PET-OMat-S (machine-learned potential) gives CaRu4Sb12 skutterudite an E_form of -0.26 eV per atom.

DFT (PBEsol) gives Zr3CrIn2C2 (space group P3m1) an E_form of -0.55 eV per atom.

HSE06 hybrid DFT predicts that ZrTi5AlAs2 (space group Amm2) has an E_form of -0.69 eV per atom.

rVV10 predicts that Hf4NbMoSe6Te6 (space group P1) has an E_form of -0.77 eV per atom.

r2SCAN meta-GGA predicts that ordered AlAs0.75Sb0.25 (space group I212121) has an E_form of -0.51 eV per atom.

HSE06 hybrid DFT predicts that FeRh2Ga3 (space group P4/mmm) has an E_form of -0.48 eV per atom.

DFT (PBEsol) predicts that CoPdSi (space group P63/mmc) has an E_form of -0.49 eV per atom.

r2SCAN meta-GGA predicts that Na2AgBiS4 (space group I-4) has an E_form of -0.55 eV per atom.

r2SCAN+D3(BJ) gives Hf4O4TeS3 (space group I4mm) an E_form of -2.73 eV per atom.

optB88-vdW predicts that ScTi4Tl5 (space group P4/mmm) (remark: doubtful: it includes the strain energy of another functional's geometry) has an E_form of 0.12 eV per atom.

r2SCAN meta-GGA gives CoAu3In4 (space group P-3m1) an E_form of -0.14 eV per atom.

DFT (PBEsol) predicts that Ga2AlAsN2 (space group C2221) has an E_form of -0.42 eV per atom.

r2SCAN meta-GGA predicts that DyCu2Pb2 (space group I4/mmm) (remark: doubtful: it includes the strain energy of another functional's geometry) has an E_form of -0.10 eV per atom.

r2SCAN meta-GGA gives PdAuSi4 (space group P4/mmm) an E_form of 0.12 eV per atom.

mBEEF gives Li4RhAg3 (space group R-3m) an E_form of -0.23 eV per atom.

DFT (PBEsol) predicts that Rh4NiSi2 (space group R-3m) has an E_form of -0.61 eV per atom.

r2SCAN meta-GGA gives TaCo3Al2 (space group P4/mmm) an E_form of -0.39 eV per atom.

When TaPd3 (I4/mmm) is measured, the formation enthalpy is -144.4 kJ/mol (direct synthesis calorimetry at 1473 K). r2SCAN meta-GGA predicts that TiAl3-type TaPd3 has an E_form of -0.49 eV per atom.

MACE-MPA-0 (machine-learned potential) gives BaMgAg5P2 (space group P4/mmm) an E_form of -0.31 eV per atom.

PET-OMat-S (machine-learned potential) gives Ag3Mn3VSe8 (space group R-3m) an E_form of -0.36 eV per atom.

vdW-DF3-opt2 predicts that Pb3HgTe4 (space group P4/mmm) (remark: doubtful: it includes the strain energy of another functional's geometry) has an E_form of -0.28 eV per atom.

PET-MAD-S 1.6 (machine-learned potential) gives MgPb3S2Se2 (space group R3m) an E_form of -0.88 eV per atom.

r2SCAN meta-GGA predicts that Ti6IrCo (space group I4/mmm) (remark: doubtful: it includes the strain energy of another functional's geometry) has an E_form of -0.37 eV per atom.

DFT-LDA gives NaYCl2Br2 (space group R3m) (remark: doubtful: it includes the strain energy of another functional's geometry) an E_form of -2.12 eV per atom.

r2SCAN meta-GGA predicts that In2Al5As4Bi3 (space group R3m) has an E_form of -0.26 eV per atom.

SevenNet-0 (machine-learned potential) gives GdCr4C4 (space group I4/m) an E_form of -0.27 eV per atom.

PET-OMat-S (machine-learned potential) gives Rb2PbTe2 (space group Ibam) an E_form of -0.78 eV per atom.

r2SCAN meta-GGA gives Zr4NiGa (space group P4/mcc) an E_form of -0.40 eV per atom.

r2SCAN meta-GGA predicts that Cr7Ru (space group I4/mmm) (remark: doubtful) has an E_form of 0.06 eV per atom.

MS0 gives TiVMoGa4 (space group I-4m2) (remark: doubtful: it includes the strain energy of another functional's geometry) an E_form of -0.34 eV per atom.

BEEF-vdW predicts that BeZn3TeS3 (space group Amm2) has an E_form of -0.75 eV per atom.

HSE06 hybrid DFT predicts that TaWCo3Ni3 (space group Amm2) has an E_form of 0.15 eV per atom.